DFT results

PET-MAD-S 1.6 (machine-learned potential) gives the (100) surface of Re3Ir (I4/mmm) (5.8 Å film) a surface energy per unit area of 3.89 J m-2.
GGA-PBEsol gives the (100) surface of BaSrSi4 (I-4m2) (4.5 Å film) a surface energy per unit area of 0.85 J m-2.
LDA gives a (010) film of TaNbN2 (about 12 Å thick (on the ordered crystal's own axes), with C for the outermost N) a near-Fermi-level density of states (DOS, window half-width ≈ 0.2 eV) of 0.348 states/eV per atom.
PBE+D3(BJ) predicts that a neutral S monovacancy (site 5 of 7) in ordered WSe₀.₂₅S₁.₇₅ (Cm, No. 8) (24-atom supercell, referenced to the pure elements) has an E_form of 3.44 eV.
GGA-PBEsol gives the (11-20) surface of InBNAs (R3m) (6.9 Å film) a surface energy per unit area of 0.89 J m-2.
GGA-PBEsol gives fluorite cadmium fluoride(111) (slab thickness = 6.2 Å) an E_vac − E_CBM of 5.04 eV. When CdF2 (fluorite, Fm-3m) is measured, the electron affinity is 4 eV (single crystal, photoemission yield).
r²SCAN predicts that L10 NiFe(110) (slab thickness = 5.2 Å) has a WF of 4.63 eV.
GGA-PBE gives the (110) surface of diamond cubic Si (Fd-3m) (9.7 Å film, hydrogen-capped) a calculated electronic band gap of 1.08 eV. When bulk Si (diamond cubic, Fd-3m) is measured, the band gap is 1.1 eV.
r²SCAN+rVV10 predicts that orthorhombic silver indium sulfide(110) (slab thickness = 10.6 Å) has an ionization energy of 6.05 eV.
GGA-PBEsol gives GaB₂N₃(100) (Imm2, No. 44) (slab thickness = 4.1 Å) a calculated electronic band gap of 0.95 eV.
GGA-PBEsol predicts that a neutral native Mg interstitial in double perovskite barium magnesium tungstate (30-atom supercell, referenced to the pure elements) (remark: doubtful) has an E_form of 4.00 eV.
GGA-PBEsol predicts that iron monoantimonide(11-20) (P6₃/mmc, No. 194) (slab thickness = 4.0 Å) has a magnetic moment per atom of 0.99 μ_B/atom.
GGA-PBEsol gives a (11-20) surface slab of aluminum nitride (≈8 Å thick, Al → In substitution at the outermost Al sites) an ionization energy of 5.01 eV.
HSE06@PBE predicts that InGaN2 (Pmc21) has a calculated minimum direct energy gap of 1.555 eV. In the lab, In0.5Ga0.5N (alloy, wurtzite, P63mc) shows a band gap of 1.75 eV (film, 295 K, optical absorption).
PBE+D3(BJ) gives a 2D sheet of ordered WSe₁.₅S₀.₅ (Cm, No. 8) (thickness 1 layer) a mean NN distance of 2.473 angstrom, a height difference Δz between the highest and lowest atoms of 3.422 angstrom, a lattice parameter a of 3.251 angstrom and a unit-cell edge length b of 5.627 angstrom.
GGA-PBE predicts that niobium phosphide(110) (I4₁md, No. 109) (slab thickness = 4.7 Å) (remark: doubtful: it includes the strain energy of another functional's geometry) has a surface energy per unit area of 1.98 J m-2.
GGA-PBEsol predicts that a neutral Sn vacancy in SnTe2 (I41/amd) (24-atom cell, Sn-rich) has an E_form of 1.02 eV.
GGA-PBEsol gives B2 MgAg a formation energy from the elements of -0.25 eV per atom. In the lab, MgAg (Pm-3m) shows a formation enthalpy of -36.9 kJ/mol (273 K, tin solution calorimetry).
GGA-PBE predicts that Ni incorporated on the Zn sublattice in ordered Mg₀.₅Zn₀.₅O (Pmn2₁, No. 31) (sublattice concentration 1/8) has a net spin magnetic moment per cell of 1.999 Bohr magnetons and a maximum site-projected spin moment of 1.563 Bohr magnetons.
GGA-PBEsol predicts that δ-tungsten mononitride(11-20) (slab thickness = 14.2 Å) has a surface energy per unit area of 2.07 J m-2.
HSE predicts that a 2D sheet of CaMg₂I₆ has a calculated widest gap in the density of states around EF of 4.765 eV and a calculated HOMO-LUMO energy gap ΔEHL of 4.765 eV.
GGA-PBE predicts that ordered Ge₀.₄Si₀.₆O₂ (C2, No. 5) has a lattice parameter a of 10.57 angstrom, a unit-cell edge length b of 10.27 angstrom and a c of 7.925 angstrom.
GGA-PBEsol predicts that LaY₃O₆ (Cm, No. 8) has a V/N of 14.0 Å³ per atom.
MACE-MPA-0 (machine-learned potential) predicts that Pt₂Pd₃(001) (Immm, No. 71) (slab thickness = 7.0 Å) has a surface energy per unit area of 1.68 J m-2.